Relaxed structures from a DFT study of interstitial Fe in MgAl2O4 (Fd-3m)

They can include metastable forms and reference structures, such as a clean host or a free molecule. Learned potentials proposed many of the starting structures, and made any amorphous part.

A periodic cell (Al24FeMg12O48, charge +2, atomic moments summing to 3.9 μB), relaxed in r2SCAN with forces of up to 0.13 eV/Å left:
85
Lattice="-8.0847 -4.0424 4.0424 -4.0424 4.0424 8.0847 -4.0424 8.0847 -4.0424" pbc="T T T"
Al -6.04 8.052 -2.07
Al -4.045 6.056 -2.011
O -5.964 6.178 -1.888
O -10.006 3.959 -0.09
O -4.172 6.187 -0.091
O -5.983 8.015 -0.112
Al -2.01 2.016 -0.021
Al -8.105 4.038 0.019
Al -6.05 6.032 0.01
O -3.921 1.895 0.109
O -6.201 4.158 0.109
O -7.993 6.04 0.123
Mg -6.221 9.959 0.345
Fe -7.92 8.257 0.377
Mg -7.08 1.009 1.003
Mg -11.132 5.045 1.03
O -10.229 1.906 1.928
O -7.998 4.161 1.911
O -6.203 5.952 1.91
O -3.936 0.097 1.969
O -2.127 1.904 1.988
Al -4.071 2.043 1.959
Al -6.076 4.047 2.009
O -8.18 -0.131 2.115
O -5.952 2.135 2.117
O -4.16 3.927 2.113
Al -8.112 6.013 2.095
O -12.248 3.932 2.154
O -10.043 6.184 2.16
O -8.242 7.943 2.19
Mg -5.176 -1.143 2.882
Mg -9.12 3.041 3.026
Mg -5.09 7.104 3.006
O -8.178 -1.909 3.926
O -9.985 -0.124 3.941
O -4.121 2.113 3.9
O -5.954 3.932 3.915
Al -8.076 0.013 3.983
Al -6.091 2.056 4.018
Al -4.076 4.078 4.015
O -8.218 6.173 3.965
O -10.035 7.978 3.952
O -6.072 0.12 4.12
O -7.96 1.921 4.102
Al -12.102 4.022 4.053
O -10.237 4.185 4.148
Al -10.121 6.081 4.063
Al -8.092 8.09 4.084
O -12.169 5.975 4.159
O -6.19 8.19 4.173
O -7.992 9.993 4.177
Mg -11.125 1.009 5.034
Mg -7.071 5.053 5.051
Mg -11.125 9.106 5.074
O -7.912 0.176 5.85
O -6.162 1.926 5.921
O -3.949 4.143 5.919
O -10.247 5.972 5.949
Al -8.069 2.061 6.021
O -12.019 4.169 5.953
O -7.987 8.193 5.981
Al -6.091 0.019 6.111
O -9.984 2.118 6.147
Al -10.117 4.05 6.062
Al -12.113 6.081 6.136
Al -14.168 8.086 6.109
Al -6.072 8.083 6.064
O -8.204 3.939 6.16
O -14.025 6.201 6.225
O -5.954 6.168 6.168
O -12.251 8.009 6.206
Mg -8.966 -0.884 6.878
Mg -5.033 3.012 7.056
Mg -9.108 7.069 7.082
Al -10.12 2.011 8.027
O -8.205 2.113 7.956
O -9.991 3.927 7.972
O -12.245 6.185 8.007
O -12.019 1.898 8.133
Al -8.088 4.029 8.063
Al -14.169 6.054 8.098
O -10.218 -0.049 8.159
O -6.175 4.149 8.195
O -10.266 1.841 9.894
Al -12.161 2.002 10.066

A periodic cell (Al24FeMg12O48, charge +4, atomic moments summing to 2 μB), relaxed in r2SCAN with forces of up to 0.19 eV/Å left:
85
Lattice="-8.0847 -4.0424 4.0424 -4.0424 4.0424 8.0847 -4.0424 8.0847 -4.0424" pbc="T T T"
Al -2.041 4.05 -1.988
Al -4.046 6.097 -2.019
O -6.048 6.217 -1.895
O -9.964 3.969 -0.068
O -4.189 6.252 -0.107
O -6.202 8.024 -0.096
Al -2.066 2.022 -0.008
Al -8.081 3.97 0.044
Al -6.028 6.057 0.01
O -3.996 1.865 0.128
O -6.197 4.217 0.13
O -7.983 6.194 0.108
Mg -11.118 5.102 0.993
Mg -7.056 0.978 1.051
Mg -6.298 8.559 1.782
O -10.223 1.908 1.908
O -2.185 1.913 1.893
O -7.965 4.204 1.904
O -6.178 6.064 1.912
O -8.175 8.007 1.925
Al -2.003 0.056 1.983
Al -4.078 2.068 1.985
Al -6.06 4.059 2.047
O -8.238 -0.113 2.136
O -3.977 0.104 2.114
O -5.976 2.162 2.138
Al -8.107 6.046 2.052
O -9.978 6.182 2.134
O -4.163 3.933 2.177
O -12.276 3.978 2.165
Mg -4.468 -1.797 2.267
Mg -9.08 3.024 3.016
Mg -4.955 6.972 3.151
O -8.244 -1.899 3.944
O -10.073 -0.11 3.942
O -4.189 1.955 3.921
O -8.153 6.223 3.911
O -9.902 7.959 3.863
Al -8.21 -0.024 4.028
Fe -4.133 0.085 4.039
Al -6.134 2.072 4.04
O -5.939 3.923 3.955
Al -12.023 4.089 4.017
Al -10.074 6.057 4.033
O -6.205 8.24 3.99
O -7.98 1.847 4.123
Al -4.034 4.034 4.095
Al -8.077 8.107 4.134
O -5.952 0.123 4.152
O -10.186 4.151 4.172
O -11.99 5.987 4.157
O -7.997 10.012 4.175
Mg -10.962 9.017 4.937
Mg -11.155 1.029 5.063
Mg -7.079 5.053 5.059
O -7.973 0.076 5.919
O -12.169 4.177 5.918
O -10.218 5.96 5.95
O -6.224 1.89 5.961
Al -8.113 1.993 6.039
O -3.969 4.12 5.977
O -7.991 8.218 5.979
Al -6.106 -0.01 6.071
O -8.204 3.89 6.145
Al -10.11 4.037 6.069
Al -12.085 6.143 6.073
O -10.004 2.115 6.19
O -5.99 6.192 6.171
O -13.961 6.276 6.218
O -12.201 8.164 6.218
Mg -9.14 -1.039 7.073
Mg -5.088 3.013 7.068
Mg -9.12 7.081 7.104
O -10.022 3.915 7.954
Al -8.122 4.053 7.981
O -12.193 6.182 7.983
Al -10.156 1.985 8.082
O -8.222 2.142 8.13
Al -14.138 6.136 8.125
O -10.235 0.076 8.206
O -12.012 1.853 8.246
O -6.252 4.133 8.211
O -10.288 1.875 9.996
Al -10.176 -0.008 10.118
Al -12.146 2.008 10.141

A periodic cell (Al24FeMg12O48, charge +4, atomic moments summing to 3.9 μB), relaxed in r2SCAN with forces of up to 0.16 eV/Å left:
85
Lattice="-8.0847 -4.0424 4.0424 -4.0424 4.0424 8.0847 -4.0424 8.0847 -4.0424" pbc="T T T"
Al -2.045 4.054 -2.009
Al -4.051 6.093 -2.026
O -6.058 6.222 -1.896
O -9.971 3.97 -0.069
O -4.206 6.26 -0.11
O -6.245 8.043 -0.098
Al -2.068 2.021 -0.029
Al -8.086 3.993 0.047
Al -6.045 6.055 0.008
O -3.991 1.884 0.096
O -6.191 4.214 0.133
O -7.985 6.16 0.114
Mg -7.057 0.983 1.045
Mg -11.123 5.104 0.994
Mg -6.274 8.527 1.815
O -10.228 1.917 1.913
O -2.193 1.914 1.882
Al -4.079 2.076 1.941
O -7.958 4.202 1.914
O -6.177 6.071 1.915
O -3.978 0.094 1.995
Al -2.012 0.054 1.951
Al -6.058 4.063 2.045
O -8.16 8.001 2.037
O -8.232 -0.106 2.142
O -5.967 2.158 2.144
Al -8.104 6.045 2.074
O -9.977 6.179 2.138
Al -10.142 8.068 2.059
O -4.164 3.937 2.169
O -12.288 3.981 2.168
Mg -4.46 -1.8 2.266
Mg -9.078 3.024 3.019
Mg -4.947 6.964 3.165
O -8.242 -1.89 3.942
O -10.085 -0.106 3.932
O -4.176 1.987 3.925
O -8.162 6.198 3.936
O -9.922 7.943 3.888
Al -8.239 -0.018 4.031
Fe -4.132 0.14 4.045
Al -6.143 2.091 4.043
O -5.942 3.931 3.955
Al -12.011 4.088 4.017
Al -10.072 6.051 4.046
O -6.186 8.238 4.013
O -7.977 1.846 4.129
Al -4.028 4.037 4.089
Al -8.078 8.101 4.092
O -5.926 0.125 4.159
O -10.184 4.144 4.178
O -11.993 5.978 4.157
O -7.996 10.015 4.173
Mg -10.969 9.014 4.943
Mg -11.162 1.036 5.055
Mg -7.08 5.048 5.08
O -7.966 0.072 5.912
O -12.184 4.171 5.916
O -6.217 1.881 5.956
O -3.965 4.118 5.971
O -10.227 5.95 5.957
O -7.995 8.222 5.957
Al -8.112 1.994 6.057
Al -10.1 4.034 6.079
Al -12.09 6.141 6.078
O -10.006 2.111 6.185
O -8.201 3.884 6.167
O -5.977 6.199 6.16
O -13.967 6.266 6.22
O -12.206 8.157 6.217
Mg -9.138 -1.047 7.068
Mg -5.078 3.011 7.06
Mg -9.122 7.09 7.083
O -10.028 3.908 7.956
Al -8.121 4.051 8.025
O -12.196 6.195 7.988
Al -10.151 1.979 8.079
O -8.22 2.123 8.11
Al -14.139 6.14 8.13
O -10.229 0.07 8.201
O -12.002 1.849 8.247
O -6.228 4.144 8.182
O -10.28 1.872 9.996
Al -10.175 -0.014 10.116
Al -12.137 2.011 10.139

A periodic cell (Al24FeMg12O48, atomic moments summing to 2 μB), relaxed in r2SCAN with forces of up to 0.29 eV/Å left:
85
Lattice="-8.0847 -4.0424 4.0424 -4.0424 4.0424 8.0847 -4.0424 8.0847 -4.0424" pbc="T T T"
Al -6.043 8.059 -2.065
Al -4.033 6.052 -2.04
O -5.933 6.164 -1.936
O -5.892 7.941 -0.179
O -9.976 3.944 -0.086
O -4.122 6.16 -0.138
Al -2.02 2.006 -0.012
Al -8.064 4.054 0.005
Al -6.033 6.051 -0.027
O -3.925 1.9 0.109
O -6.151 4.151 0.072
O -7.95 5.95 0.107
Mg -6.722 9.206 0.904
Mg -7.081 1.003 1.034
Mg -11.142 5.029 0.973
O -3.92 0.097 1.894
O -10.227 1.919 1.912
O -2.119 1.88 1.902
O -7.945 4.168 1.905
O -6.079 5.904 1.864
Al -4.037 2.01 2.014
Al -6.008 4.066 1.964
Al -8.008 6.062 2.018
O -8.239 -0.113 2.102
O -5.955 2.19 2.076
O -12.211 3.917 2.107
O -4.102 3.919 2.122
O -10.032 6.06 2.21
O -7.629 7.878 2.232
Al -10.468 7.815 2.277
Mg -9.164 3.11 2.968
Mg -5.08 7.076 3.034
Mg -5.051 -0.949 3.09
O -8.191 -1.882 3.937
O -10.028 -0.124 3.919
O -6.327 0.274 3.894
Al -6.27 2.146 3.923
O -4.106 2.147 3.912
O -5.955 3.983 3.868
O -8.192 6.151 3.95
Al -8.149 0.043 3.975
Al -12.106 4.022 4.02
Al -4.042 4.051 4.043
O -10.027 7.904 4.025
Al -8.018 8.076 4.044
O -8.136 1.965 4.11
Al -10.068 5.991 4.129
O -7.966 9.982 4.148
O -10.235 4.138 4.196
O -12.043 5.961 4.158
O -6.11 8.207 4.214
Mg -11.108 1.019 5.044
Mg -7.065 5.027 5.071
Mg -11.135 9.122 5.08
Fe -4.852 0.67 5.32
O -6.328 2.154 5.802
O -8.098 0.126 5.936
O -7.97 8.179 5.944
Al -8.154 2.092 6.026
O -12.053 4.172 5.954
O -3.924 4.168 5.964
O -10.229 5.938 5.992
Al -10.154 4.035 6.111
Al -12.107 6.095 6.096
Al -14.135 8.122 6.098
Al -6.072 8.078 6.063
O -10.036 2.144 6.198
O -8.263 3.979 6.183
O -13.982 6.237 6.22
O -5.958 6.154 6.18
O -12.22 7.999 6.191
Mg -5.053 2.971 7.009
Mg -9.173 -1.017 7.083
Mg -9.075 7.062 7.07
O -8.193 2.128 7.949
O -10.011 3.927 8.004
O -12.212 6.193 8
Al -10.111 2.028 8.108
Al -8.088 4.041 8.084
Al -14.125 6.066 8.107
O -10.209 0.116 8.227
O -12.017 1.914 8.2
O -6.159 4.132 8.168
O -10.205 1.931 10.019
Al -12.133 2.029 10.105

A periodic cell (Al24FeMg12O48, charge -2), relaxed in r2SCAN with forces of up to 0.20 eV/Å left:
85
Lattice="-8.0847 -4.0424 4.0424 -4.0424 4.0424 8.0847 -4.0424 8.0847 -4.0424" pbc="T T T"
Al -4.001 6.037 -2.052
O -5.879 6.14 -1.977
O -5.842 7.93 -0.198
O -9.975 3.949 -0.103
Al -6.05 6.091 -0.082
O -4.09 6.142 -0.143
O -3.918 1.838 0.029
Al -2.059 1.966 -0.036
Al -8.065 4.072 -0.012
O -6.14 4.231 0.031
O -7.961 5.958 0.084
Mg -7.101 0.979 0.968
Mg -11.106 5.114 0.963
Mg -6.809 8.963 1.086
O -3.803 -0.074 1.739
O -2.096 1.794 1.81
O -6.148 6.029 1.837
Al -1.942 -0.056 1.886
O -10.186 1.89 1.885
O -6.17 2.356 1.857
O -7.988 4.216 1.891
Al -5.991 4.161 1.906
Al -8.101 6.084 1.998
O -12.15 3.899 2.079
O -8.188 -0.104 2.155
O -4.14 3.925 2.158
O -10.013 6.1 2.23
O -8.174 7.944 2.165
Al -10.321 7.975 2.159
Al -4.045 1.753 2.353
Mg -9.138 3.072 2.977
Mg -5.024 7.035 3.046
Mg -4.992 -0.839 3.086
Al -6.366 2.312 3.648
O -5.991 4.103 3.823
O -8.268 -1.959 3.907
O -10.03 -0.14 3.905
O -8.18 6.164 3.947
O -3.334 2.331 3.99
Al -12.087 4.017 4.005
O -10.01 7.9 4.015
Al -8.08 8.066 4.039
Al -8.142 -0.082 4.103
O -8.07 1.892 4.142
Al -3.966 4.024 4.059
Al -10.093 6.029 4.088
O -6.139 8.187 4.134
O -7.941 9.966 4.131
O -10.211 4.135 4.171
O -12.026 5.933 4.167
O -6.351 -0.266 4.388
Fe -4.92 1.131 4.53
Mg -11.136 9.137 5.01
Mg -11.101 0.963 5.065
Mg -7.083 5.068 5.077
O -7.949 8.17 5.939
O -8.195 0.029 6.022
O -12.033 4.147 5.951
O -3.891 4.187 5.956
O -10.209 5.925 5.974
Al -8.145 1.948 6.101
O -8.206 3.889 6.12
Al -10.114 4.013 6.07
Al -12.106 6.08 6.072
O -5.94 6.184 6.128
O -6.343 1.721 6.242
O -10.041 2.14 6.178
O -13.972 6.2 6.219
O -12.194 7.995 6.181
Mg -5.003 2.903 6.904
Mg -9.076 7.055 7.096
Mg -9.347 -1.132 7.188
O -8.24 2.15 7.967
O -10.001 3.949 7.95
Al -8.032 4.021 8.014
O -6.098 4.09 8.048
O -12.22 6.195 7.971
Al -10.09 2.077 8.14
Al -14.124 6.073 8.074
O -11.989 1.938 8.223
O -10.094 0.273 8.266
Al -10.066 0.062 10.117
Al -12.105 2.024 10.125
O -10.202 1.995 10.068
Al -14.13 4.023 10.095

A periodic cell (Al24FeMg12O48, charge -2, atomic moments summing to 2 μB), relaxed in r2SCAN with forces of up to 0.21 eV/Å left:
85
Lattice="-8.0847 -4.0424 4.0424 -4.0424 4.0424 8.0847 -4.0424 8.0847 -4.0424" pbc="T T T"
Al -3.998 6.057 -2.057
O -5.887 6.165 -1.993
O -5.839 7.922 -0.214
Al -2.07 1.951 -0.076
O -9.976 3.978 -0.102
Al -6.053 6.098 -0.1
O -4.088 6.147 -0.149
Al -8.074 4.099 -0.02
O -6.146 4.255 0.017
O -3.939 1.858 0.079
O -7.965 6.003 0.077
Mg -11.097 5.18 0.948
Mg -7.123 0.977 0.958
Mg -6.681 8.941 1.13
O -2.04 1.811 1.742
O -3.838 0.017 1.832
O -6.147 2.355 1.808
O -6.139 6.035 1.817
Al -1.943 -0.028 1.891
O -10.181 1.904 1.887
O -7.991 4.228 1.866
Al -6.005 4.171 1.892
Al -8.097 6.092 2.003
O -8.202 -0.119 2.136
O -12.14 3.919 2.069
O -4.121 3.885 2.149
Al -4.005 1.889 2.212
Al -10.354 7.926 2.156
O -8.139 7.961 2.157
O -9.994 6.069 2.275
Mg -9.121 3.078 2.982
Mg -5.074 -0.81 3.112
Mg -5.029 7.02 3.059
Al -6.333 2.287 3.598
O -6.05 4.115 3.756
O -8.321 -2.009 3.854
O -10.041 -0.143 3.888
O -3.141 2.225 3.879
Al -12.072 4.016 3.997
O -8.161 6.177 3.951
O -10.005 7.882 4.022
Al -8.08 8.077 4.038
Al -8.162 -0.118 4.1
O -8.045 1.874 4.132
Al -3.972 3.907 4.077
Al -10.073 6.02 4.11
O -6.139 8.202 4.131
O -7.939 9.983 4.133
O -10.198 4.125 4.189
O -12.015 5.926 4.18
O -6.431 -0.474 4.422
Fe -4.846 1.302 4.715
Mg -11.125 9.132 4.997
Mg -11.092 0.968 5.061
Mg -7.094 5.038 5.055
O -7.957 8.184 5.938
O -8.221 0.035 6.037
O -12.045 4.144 5.956
O -3.896 4.159 5.957
O -10.202 5.917 5.991
Al -6.053 8.072 6.044
Al -8.134 1.945 6.112
O -8.205 3.887 6.146
Al -10.116 4.004 6.081
Al -12.095 6.091 6.083
O -5.978 6.178 6.104
O -10.038 2.136 6.184
O -13.958 6.224 6.239
O -12.19 8.011 6.182
O -6.329 1.668 6.289
Mg -5.033 2.928 6.947
Mg -9.08 7.066 7.099
Mg -9.361 -1.152 7.2
O -8.253 2.161 8.001
O -10.015 3.941 7.961
O -12.222 6.21 7.974
Al -10.111 2.06 8.142
Al -8.066 4.02 8.059
O -6.163 4.07 8.061
Al -14.122 6.097 8.086
O -12.005 1.896 8.212
O -10.105 0.264 8.279
Al -10.065 0.078 10.124
Al -12.127 2.005 10.097
O -10.221 1.996 10.062

A periodic cell (Al24FeMg12O48, charge -1, atomic moments summing to 1 μB), relaxed in r2SCAN with forces of up to 0.24 eV/Å left:
85
Lattice="-8.0847 -4.0424 4.0424 -4.0424 4.0424 8.0847 -4.0424 8.0847 -4.0424" pbc="T T T"
Al -4.018 6.05 -2.052
O -5.914 6.168 -1.969
O -5.871 7.941 -0.185
Al -2.037 1.968 -0.052
O -9.975 3.954 -0.095
Al -6.052 6.091 -0.074
O -4.108 6.152 -0.143
Al -8.067 4.069 -0.014
O -6.144 4.224 0.032
O -3.925 1.878 0.08
O -7.962 5.961 0.099
Mg -7.101 0.98 0.961
Mg -11.113 5.103 0.975
Mg -6.779 8.971 1.126
O -3.882 0.057 1.835
O -2.071 1.839 1.792
O -6.136 6.014 1.844
Al -1.974 -0.021 1.931
O -10.197 1.896 1.889
O -6.041 2.3 1.86
O -7.953 4.183 1.898
Al -5.99 4.157 1.897
Al -8.085 6.072 2.015
O -8.182 -0.112 2.145
Al -4.02 1.95 2.09
O -12.174 3.911 2.092
O -4.116 3.921 2.122
O -10.001 6.089 2.227
O -8.137 7.93 2.175
Al -10.302 7.959 2.155
Mg -9.156 3.078 2.976
Mg -5.037 -0.902 3.089
Mg -5.024 7.037 3.054
Al -6.39 2.298 3.643
O -5.968 4.068 3.813
O -8.257 -1.972 3.893
O -10.021 -0.141 3.898
O -3.441 2.221 3.887
Al -12.094 4.021 4.013
Al -3.962 4.002 4.05
O -8.172 6.151 3.952
O -10.002 7.899 4.005
Al -8.071 8.063 4.043
Al -8.139 -0.086 4.093
O -8.076 1.894 4.129
Al -10.083 6.022 4.093
O -6.137 8.193 4.139
O -7.946 9.972 4.138
O -10.213 4.131 4.181
O -12.018 5.935 4.172
O -6.345 -0.265 4.371
Fe -4.906 1.178 4.582
Mg -11.083 0.992 5.039
Mg -11.123 9.115 5.021
Mg -7.074 5.046 5.067
O -3.913 4.155 5.946
O -7.953 8.178 5.939
O -8.167 0.04 6.016
O -12.037 4.148 5.957
O -10.205 5.924 5.981
Al -8.134 1.956 6.109
O -8.199 3.896 6.147
Al -10.112 4.013 6.077
Al -12.098 6.081 6.079
O -5.949 6.174 6.13
Al -14.117 8.129 6.081
O -6.324 1.723 6.201
O -10.027 2.133 6.187
O -13.971 6.214 6.221
O -12.201 7.995 6.181
Mg -5.031 2.92 6.962
Mg -9.077 7.066 7.078
Mg -9.283 -1.121 7.164
O -8.235 2.146 7.999
O -9.999 3.937 7.962
O -12.218 6.199 7.979
Al -10.098 2.05 8.13
Al -8.06 4.022 8.054
O -6.15 4.092 8.095
Al -14.126 6.078 8.086
O -11.994 1.912 8.212
O -10.132 0.217 8.251
O -10.209 1.96 10.05
Al -12.113 2.011 10.11
Al -14.131 4.03 10.093

A periodic cell (Al24FeMg12O48, charge -1, atomic moments summing to 2.7 μB), relaxed in r2SCAN with forces of up to 0.13 eV/Å left:
85
Lattice="-8.0847 -4.0424 4.0424 -4.0424 4.0424 8.0847 -4.0424 8.0847 -4.0424" pbc="T T T"
Al -4.011 6.062 -2.066
O -5.909 6.171 -1.987
O -4.099 6.16 -0.158
O -5.863 7.935 -0.215
Al -2.059 1.961 -0.082
O -9.966 3.97 -0.097
Al -6.045 6.087 -0.092
Al -8.06 4.082 -0.017
O -6.136 4.229 0.029
O -3.934 1.881 0.071
O -7.957 5.982 0.093
Mg -7.097 0.992 0.978
Mg -11.095 5.16 0.954
Mg -6.671 8.937 1.134
O -2.065 1.843 1.764
O -6.128 6.018 1.835
Al -1.967 -0.019 1.912
O -3.887 0.082 1.859
O -10.192 1.904 1.881
O -5.979 2.289 1.871
O -7.939 4.18 1.889
Al -5.97 4.155 1.9
Al -3.981 1.971 2.044
Al -8.078 6.072 2.012
O -8.195 -0.117 2.138
O -12.162 3.928 2.067
O -4.093 3.935 2.117
Al -10.374 7.92 2.167
O -8.128 7.955 2.151
O -9.981 6.062 2.265
Mg -9.149 3.084 2.973
Mg -5.073 -0.879 3.099
Mg -5.022 7.035 3.057
Al -6.399 2.238 3.641
O -5.956 4.026 3.8
O -8.311 -2.01 3.865
O -10.036 -0.146 3.88
O -3.413 2.223 3.853
O -8.144 6.16 3.942
Al -12.081 4.025 3.992
Al -3.947 4.012 4.049
O -9.994 7.867 4.015
Al -8.071 8.072 4.035
Al -8.164 -0.117 4.095
O -8.091 1.884 4.142
Al -10.064 6.008 4.107
O -6.137 8.207 4.125
O -7.942 9.984 4.125
O -10.209 4.123 4.189
O -12.024 5.934 4.169
O -6.41 -0.433 4.408
Fe -4.846 1.26 4.763
Mg -11.069 1.006 5.026
Mg -7.071 5.016 5.045
Mg -11.113 9.122 4.988
O -3.91 4.147 5.944
O -12.057 4.154 5.946
O -7.956 8.19 5.927
O -8.213 0.041 6.027
O -10.203 5.916 5.985
Al -6.052 8.074 6.036
Al -8.144 1.954 6.129
Al -10.122 4.011 6.082
Al -12.09 6.094 6.078
O -5.969 6.172 6.101
O -10.038 2.141 6.197
O -8.204 3.89 6.154
O -13.967 6.231 6.221
O -12.189 8.009 6.178
O -6.341 1.684 6.323
Mg -5.051 2.954 6.991
Mg -9.076 7.076 7.065
Mg -9.319 -1.129 7.174
O -8.263 2.161 8.024
O -10.015 3.947 7.964
O -12.209 6.205 7.978
Al -10.109 2.058 8.141
Al -8.084 4.023 8.065
O -6.185 4.09 8.096
Al -14.12 6.094 8.085
O -12.004 1.903 8.212
O -10.128 0.228 8.264
Al -10.068 0.065 10.129
Al -12.13 2.005 10.104
O -10.226 1.971 10.053

A periodic cell (Al24FeMg12O48, charge +1, atomic moments summing to 2.9 μB), relaxed in r2SCAN with forces of up to 0.12 eV/Å left:
85
Lattice="-8.0847 -4.0424 4.0424 -4.0424 4.0424 8.0847 -4.0424 8.0847 -4.0424" pbc="T T T"
Al -6.041 8.053 -2.066
Al -4.045 6.052 -2.017
O -5.961 6.171 -1.902
O -10.009 3.949 -0.09
O -4.159 6.169 -0.107
O -5.928 7.975 -0.137
Al -2.005 2.019 -0.022
Al -8.103 4.047 0.022
Al -6.066 6.048 0.008
O -3.911 1.914 0.097
O -6.193 4.156 0.108
O -8.003 5.972 0.12
Fe -7.9 8.285 0.379
Mg -6.281 9.899 0.37
Mg -7.079 1.009 1.004
Mg -11.13 5.045 1.018
O -3.93 0.108 1.891
O -10.223 1.905 1.926
O -7.996 4.159 1.919
O -6.199 5.953 1.908
O -2.124 1.909 1.983
Al -4.071 2.047 1.965
Al -6.081 4.054 2.008
O -8.185 -0.125 2.113
O -5.959 2.142 2.107
O -12.234 3.923 2.135
O -4.164 3.946 2.1
Al -8.116 6.037 2.079
Al -10.114 8.097 2.054
O -10.058 6.171 2.164
O -8.263 7.914 2.252
Mg -5.128 -1.095 2.916
Mg -9.119 3.047 3.027
Mg -5.095 7.1 3.006
O -8.182 -1.908 3.925
O -9.979 -0.12 3.937
O -4.156 2.175 3.878
O -5.966 3.948 3.912
Al -8.067 0.017 3.993
Al -6.078 2.049 4.018
Al -12.111 4.011 4.046
Al -4.083 4.077 4.009
O -8.232 6.151 3.979
O -10.058 7.964 3.965
O -6.143 0.118 4.115
O -7.968 1.933 4.113
Al -10.127 6.075 4.062
Al -8.098 8.08 4.076
O -10.245 4.174 4.153
O -12.171 5.963 4.167
O -6.183 8.188 4.176
O -7.99 9.99 4.177
Mg -11.118 1.008 5.03
Mg -7.075 5.052 5.054
Mg -11.131 9.106 5.073
O -7.924 0.175 5.871
O -6.166 1.93 5.923
O -3.941 4.157 5.923
Al -8.067 2.056 6.027
O -12.019 4.159 5.957
O -10.25 5.965 5.956
O -7.983 8.187 5.976
Al -10.12 4.046 6.064
Al -12.118 6.078 6.131
Al -14.157 8.094 6.108
Al -6.069 8.083 6.061
O -9.987 2.118 6.153
O -8.206 3.94 6.163
O -14.016 6.211 6.23
O -5.95 6.17 6.164
O -12.246 8.001 6.202
Mg -8.968 -0.897 6.91
Mg -5.02 3.006 7.047
Mg -9.111 7.074 7.078
Al -10.111 2.016 8.039
O -8.203 2.116 7.955
O -9.994 3.932 7.967
O -12.242 6.185 8.007
O -12.011 1.904 8.143
Al -8.081 4.037 8.062
Al -14.17 6.052 8.095
O -10.216 -0.032 8.17
O -6.157 4.155 8.181
O -10.244 1.864 9.918
Al -12.149 2.012 10.074

A periodic cell (Al24FeMg12O48, charge +3, atomic moments summing to 4.8 μB), relaxed in r2SCAN with forces of up to 0.19 eV/Å left:
85
Lattice="-8.0847 -4.0424 4.0424 -4.0424 4.0424 8.0847 -4.0424 8.0847 -4.0424" pbc="T T T"
Al -4.035 6.08 -2.036
O -6.041 6.199 -1.915
O -9.968 3.962 -0.082
O -4.166 6.212 -0.13
O -6.059 8.002 -0.105
Al -2.048 2.032 -0.008
Al -8.076 4.028 0.039
Al -6.018 6.051 0.001
O -3.981 1.893 0.12
O -6.173 4.2 0.133
O -7.964 6.084 0.102
Mg -7.063 1.001 1.047
Mg -11.114 5.094 0.983
Mg -6.278 8.522 1.77
O -10.212 1.904 1.895
O -2.185 1.913 1.899
O -7.962 4.192 1.915
O -6.173 6.068 1.911
Al -10.111 0.006 2.047
Al -1.989 0.047 1.983
O -3.967 0.095 2.032
Al -4.076 2.093 1.975
Al -6.059 4.068 2.044
Al -8.106 6.039 2.046
O -8.171 7.995 1.997
O -8.225 -0.111 2.127
O -5.974 2.168 2.145
O -12.254 3.957 2.132
O -9.985 6.177 2.128
O -4.165 3.956 2.161
Mg -4.445 -1.812 2.266
Mg -9.106 3.039 3.021
Mg -4.944 6.955 3.158
O -8.234 -1.898 3.945
O -10.035 -0.105 3.937
O -4.199 2.058 3.933
O -8.168 6.194 3.915
O -9.918 7.94 3.87
Al -8.129 -0.011 4.032
Fe -4.206 0.15 4.035
O -5.963 3.949 3.951
Al -12.091 4.074 4.013
Al -10.085 6.042 4.033
O -6.184 8.23 3.992
O -8.014 1.894 4.149
Al -6.169 2.099 4.051
Al -4.041 4.007 4.094
Al -8.072 8.093 4.071
O -6.121 0.136 4.168
O -10.222 4.146 4.178
O -11.996 5.982 4.16
O -7.988 10.002 4.158
Mg -10.967 9.01 4.923
Mg -11.13 1.024 5.052
Mg -7.094 5.053 5.079
O -12.159 4.172 5.94
O -7.976 8.205 5.942
O -8.005 0.098 5.963
O -6.236 1.901 5.978
O -3.966 4.12 5.984
O -10.22 5.96 5.954
Al -6.139 -0.01 6.082
Al -8.131 2.006 6.061
Al -10.123 4.04 6.082
Al -12.084 6.145 6.074
O -10.02 2.125 6.206
O -8.216 3.902 6.182
O -5.98 6.192 6.168
O -13.965 6.257 6.209
O -12.202 8.149 6.197
Mg -9.147 -1.043 7.086
Mg -5.084 3.016 7.073
Mg -9.105 7.09 7.086
O -10.031 3.919 7.973
Al -8.122 4.063 8.043
O -12.19 6.211 7.979
Al -10.16 1.984 8.092
O -8.227 2.139 8.133
Al -14.127 6.13 8.117
O -10.234 0.077 8.211
O -6.23 4.148 8.203
O -12.009 1.84 8.258
O -10.276 1.874 10.006
Al -10.175 -0.017 10.114
Al -12.139 2.007 10.145
